First-principles data

## Ga3Al3P4N2 (space group P3m1), -2.4% biaxial strain in the (11-20) plane
PBEsol results
theoretical band gap: 0.00 eV

## rhombohedral In7P4As3 (space group R3m), R3m order with 43% unlike pairs
r2SCAN+rVV10 results
theoretical band gap: 0.52 eV

## rhombohedral In3Al2P5 (space group R3m), -3% biaxial strain in the (11-20) plane
DD-r2SCANH results
theoretical band gap: 1.53 eV
observed: In3Al2P5 (alloy, P63mc): band gap = 2.23 eV (nanostructure, 300 K, photoluminescence)

## V2Pt2Se5Te3 (space group P3m1), spins ferromagnetic
rev-vdW-DF2 results
theoretical band gap: 0.00 eV

## LaCoGe (space group P4/nmm), on the lattice of LaCoSi
PBEsol+SOC results
theoretical band gap: 0.00 eV

## rhombohedral PbB2ZrO6 (space group R-3), at 8 GPa
DD-r2SCANH results
theoretical band gap: 6.15 eV

## SnSc2Te4 (space group R3m)
HSEsol results
theoretical band gap: 0.00 eV

## Cr3C (space group Pnma)
HSE06 results
theoretical band gap: 0.00 eV

## tetragonal La2OS2 (space group P4/nmm)
HISS results
theoretical band gap: 1.05 eV

## Zr5TaSi4 (space group P4/m), +2.4% biaxial strain in the (001) plane, other dimensions held
PBEsol results
theoretical band gap: 0.00 eV

## trigonal Bi2CN2O2 (space group P-3m1)
evGW0@r2SCAN results
theoretical band gap: 2.83 eV

## rhombohedral Y2AlCo3 (space group R-3m)
N12 results
theoretical band gap: 0.00 eV

## Ba2CuFeO3S (space group P4/nmm)
mBEEF results
theoretical band gap: 0.00 eV

## tetragonal MoCrPt6 (space group P4/mmm)
PBEsol results
theoretical band gap: 0.00 eV

## hexagonal BaCaSi4 (space group P6/mmm)
OFR2 results
theoretical band gap: 0.00 eV

## Heusler TiCo2Al (space group Fm-3m), +3% uniaxial strain along [001], other dimensions held
LDA+SOC results
theoretical band gap: 0.00 eV

## LaAg2GeSb (space group P4/nmm)
HSE06 results
theoretical band gap: 0.00 eV

## rhombohedral Nb7Pt (space group R-3m)
vdW-DF2 results
theoretical band gap: 0.00 eV

## MgNi5 (space group P-62m)
PBEsol+DMFT results
theoretical band gap: 0.00 eV

## BaSrRh2O6 (space group P3m1), +2.4% biaxial strain in the (0001) plane
vdW-DF-C09 results
theoretical band gap: 0.00 eV

## tetragonal SeO2 (space group P4_2/mnm)
HSE06+D3(BJ) results
remark: doubtful
theoretical band gap: 0.39 eV

## AuGe4 (space group Ccce), +2.4% biaxial strain in the (010) plane, other dimensions held
HSE06 results
theoretical band gap: 0.00 eV

## tetragonal U2PdC2 (space group I4/mmm)
PBEsol+SOC results
remark: doubtful
theoretical band gap: 0.00 eV

## BaS (space group P63/mmc), +6.75% shear strain between [0001] and [11-20]
SCAN0 results
theoretical band gap: 3.72 eV
observed: unstrained BaS (NaCl type, Fm-3m): band gap = 3.81 eV (single crystal, 2 K, indirect, X conduction band to Gamma valence band)

## tetragonal CsRbK2Ca4As4 (space group I4mm)
SCAN0 results
theoretical band gap: 2.80 eV

## cubic NbFe2 (space group Fd-3m)
WC results
theoretical band gap: 0.00 eV

## TlI-type SnS
optB88-vdW results
theoretical band gap: 0.45 eV
observed: SnS (Pnma): band gap = 1.1 eV

## CsGeSb (space group P63mc), on the lattice of CsSnSb
LDA (VWN) results
theoretical band gap: 0.00 eV

## orthorhombic Sc3SiS2 (space group Immm), -0.5% biaxial strain in the (001) plane
r2SCAN results
theoretical band gap: 0.00 eV

## monoclinic C6H12 (space group P2_1/c), at 3 GPa
DD-RSH-CAM results
theoretical band gap: 10.59 eV

## tetragonal Ag2PdAuSn2 (space group P4/nmm), on the lattice of Cu2PdAuSn2
HSE06 results
theoretical band gap: 0.00 eV

## trigonal CoAuAgSn2 (space group P3m1), spins alternating (10-10) planes
PBEsol results
theoretical band gap: 0.00 eV